Computed values

Compound	Symmetry	System	Functional	Remark	Result	experimental value
BiS2Tl	R-3m, #166	-	revPBE+D3	-	E_f -0.50 eV per atom	-
rock-salt BaSe	Fm-3m	-	vdW-DF3-opt2	without LO-TO splitting	maximum zone-center phonon frequency (no LO-TO splitting) 109 cm-1	highest zone-centre phonon = 100 cm⁻¹ (infrared reflection TO mode)
L12 LuPt3	Pm-3m	-	HSE06	-	cell volume per atom 16.7 Å3/atom	volume = 16.33 Å³/atom (diffraction)
matlockite-type ClFSr	P4/nmm, #129	-	rVV10	-	compression modulus 55 GPa	bulk modulus = 53.7 GPa
RbSe2Tb	R-3m, #166	structure relaxed with r2SCAN+rVV10	G0W0@r2SCAN	4f levels left out	calculated smallest direct gap 4.28 eV	-
CdCl2-type Cl2Co	-	-	BLYP	it relaxed far from the starting structure	cell volume per atom 37.7 Å3/atom	volume = 21.09 Å³/atom (diffraction)
beta-Ga2Se3	Cc, #9	-	r2SCAN0	-	cell volume per atom 24.9 Å3/atom	volume = 24.56 Å³/atom (diffraction)
Sr2SnS3F2	Pnma	-	r2SCAN0	-	E_f -2.49 eV per atom	-
Ba2O6WZn	Fm-3m, #225	at the r2SCAN geometry	G0W0 and the Bethe-Salpeter equation, for the lowest exciton, which may be dark or indirect	-	calculated E_g,opt 3.90 eV	-
spessartine (Al2Mn3O12Si3)	-	-	HSE06	-	calculated bandgap 5.38 eV	-
Ag2NbP2S8	Pnma, #62	-	HSE06	-	cell volume per atom 22.0 Å3/atom	volume = 20.92 Å³/atom (diffraction)
hcp Tm	P63/mmc	-	optB86b-vdW	4f moments left out	net magnetization 0.00 μB per atom	saturation moment per atom = 7.14 μB